PET-OMat-S (machine-learned potential) run on CGe₅Si₅Zr [P3m1, trigonal] (remark: without LO-TO splitting) finished: ω_max(Γ) = 715 cm^-1
rev-vdW-DF2 run on WSn₂Se₆ (tungsten tin selenide) [P6̄m2, hexagonal], using the WMo₂Se₆ cell parameters finished: mean density of states in a window of roughly ±0.2 eV centred on EF = 0.341 states/eV per atom
r²SCAN run on AsCa₂LaO₆ [P2₁/c, monoclinic], using the Ca₂LaSbO₆ cell parameters finished: theoretical VBM–CBM gap = 3.43 eV
rev-vdW-DF2 run on ordered GaTe₀.₅S₀.₅ [P3m1, trigonal], P3m1 atomic arrangement with 17% mixed pairs finished: total energy minus that of the P3̄m1 configuration in which 0% of pairs are unlike = 0.385 meV per atom
r2SCAN+D3(BJ) run on SnInBiTe₄ (tin indium bismuth telluride), freestanding sheet, +3% uniaxial strain along the shortest lattice vector finished: elastic strain energy = -1.472 meV per atom, uniaxial stress as force per unit width (positive for tension) = 0.865 N/m
HSE06 run on Cs₂AuRhF₆ (cesium gold rhodium fluoride) [Fm3̄m, cubic] finished: D_calc = 6.223 g cm⁻³, mean nearest-neighbour (NN) spacing = 2.284 Å, unit cell dimension a = 8.985 Å, ⟨dNN⟩ (Au site, 6-fold coordination) = 2.497 Å
MACE-MPA-0 (machine-learned potential) run on Hf₆Bi₂P (hafnium bismuth phosphide) [P6̄2m, hexagonal] finished: isotropic shear modulus μ (Hill approximation) = 64.01 GPa, Young's modulus (Voigt–Reuss–Hill average) = 165.7 GPa, C11 = 218.0 GPa, C12 = 109.0 GPa, C13 = 99.01 GPa, C33 = 169.7 GPa
vdW-DF2 run on Mg₂Y₂O₅ (magnesium yttrium oxide) [P6₃/mmc, hexagonal] (remark: doubtful: it includes the strain energy of another functional's geometry) finished: ΔHf = -3.49 eV/atom
MEAM (force field) run on MnCoFe2 [P4/mmm], +0.75% uniaxial strain along [001] finished: elastic strain energy = 0.234 meV per atom, uniaxial stress (tension positive) = 0.831 GPa
HSE06 run on Mg₅Hg₂Se₇ (magnesium mercury selenide) [R3m, rhombohedral] finished: ΔHf = -1.09 eV/atom
optB86b-vdW run on AsBe₂P₃Si₂ [Fmm2, orthorhombic], P1 atomic arrangement with 67% mixed pairs (remark: doubtful: it includes the strain energy of another functional's geometry) finished: energy relative to the C2 ordering = 6.782 meV per atom
SevenNet-l3i5 (machine-learned potential) run on Zn5Se4Te [P3m1] finished: cell volume per atom = 24.9 Å^3/atom
PET-OMAD-S (machine-learned potential) run on PbCdSe₂ (lead cadmium selenide) [P6₃mc, hexagonal], under uniaxial strain of -4.5% in the [112̄0] direction, other dimensions fixed finished: elastic strain energy = 9.384 meV per atom, uniaxial stress (tension positive) = -2.310 GPa
LDA run on SrNb₂O₅ (strontium niobium oxide) [Cmmm, orthorhombic] finished: mean density of states in a window of roughly ±0.4 eV centred on EF = 0.215 states/eV per atom
HSE06 run on Rb-K-Au-Bi compound Rb₂KAu₃Bi₂ [R3̄m, rhombohedral] finished: unit cell dimension a = 6.566 Å, c-axis lattice parameter = 22.37 Å, D_calc = 7.269 g cm⁻³, mean nearest-neighbour (NN) spacing = 3.142 Å, shortest Rb–neighbor distance in the first coordination shell = 3.591 Å, d_max from Rb to its first coordination shell = 4.255 Å
r²SCAN run on Hg₂S₃Sn₄Te₃ [Pm, monoclinic] (remark: doubtful: it includes the strain energy of another functional's geometry) finished: ΔHf = -0.25 eV/atom
PBEsol run on Ni-Cu compound Ni₅Cu₇ [P3m1, trigonal], (0001)-plane biaxial strain: +2.4% finished: out-of-plane strain ε⊥ for the (0001) orientation = -1.558 %
PBEsol run on Nd-Ni-Cu compound NdNi₄Cu [Cmmm, orthorhombic], (001) plane strained biaxially by +1.5%, remaining dimensions unchanged (remark: doubtful: the run may have ended in a false, metastable or unconverged electronic or spin state) finished: mean density of states in a window of roughly ±0.2 eV centred on EF = 2.796 states/eV per atom, spin polarization near the Fermi level = 80.85 %, elastic strain energy = 14.38 meV per atom
r²SCAN run on Hg₂SSeTe₆Zn₆ [Cm, monoclinic] finished: directionally averaged hole effective mass (harmonic mean) = 0.174 m_e
PET-OMat-S (machine-learned potential) run on Co-Pd-Ni compound Co₅Pd₂Ni₅ [C2/m, monoclinic] finished: lowest q = 0 optical phonon frequency ν_opt (minus sign if imaginary) = 123.7 cm^-1
PBEsol+SOC run on AlNbC₂ (aluminum niobium carbide) [P4/mmm, tetragonal] finished: mean density of states in a window of roughly ±0.2 eV centred on EF = 0.230 states/eV per atom, Fermi-surface average of vF = 4.824 10⁵ m/s
PBEsol run on Al₄As₃Ga₂N₃ [Cm, monoclinic] finished: cell volume per atom = 15.9 Å^3/atom
r²SCAN run on Y2Hf3N4 [P-3m1] finished: mean density of states in a window of roughly ±0.2 eV centred on EF = 0.265 states/eV per atom
HSE06 run on LaAg₃Sb₂ (lanthanum silver antimonide) [P3̄m1, trigonal] finished: theoretical VBM–CBM gap = 0.00 eV
PET-MAD-S 1.6 (machine-learned potential) run on Cu-Al compound Cu₄Al₃ [C2/m, monoclinic] (remark: doubtful: it relaxed to a cell whose proportions differ from the given one's by over 8%) finished: lowest q = 0 optical phonon frequency ν_opt (minus sign if imaginary) = 101.7 cm^-1
r²SCAN run on Rb-K-Zn-Pb compound Rb₃KZn₂Pb₂ [Pm, monoclinic], (001)-plane biaxial strain: -0.75% finished: cell volume per atom = 39.3 Å^3/atom
HSE06+D3 run on SnGeS2Se2 [Cm], +2% biaxial strain in the (100) plane finished: cell volume per atom = 23.9 Å^3/atom
r²SCAN run on ScNiO₃ (scandium nickel oxide) [R3c, rhombohedral] finished: magnetic moment = 0.20 μ_B/atom
HSE06 run on BeGeTe₄Tl₂ [Fmm2, orthorhombic] finished: theoretical smallest valence-to-conduction band gap at the same k-point = 0.629 eV
TM run on aluminum (Al) [R3̄m, rhombohedral], under an applied pressure of 5 GPa finished: cell volume per atom = 15.1 Å^3/atom [measured: Al (Fm-3m) at ambient pressure: volume 16.60 Å³/atom (diffraction)]
r²SCAN run on V3Co7 [C2/m], -1% biaxial strain in the (100) plane finished: cell volume per atom = 10.6 Å^3/atom
HSE06 run on NbRu [P4/nmm] (remark: doubtful) finished: Fermi-surface average of vF = 5.387 10⁵ m/s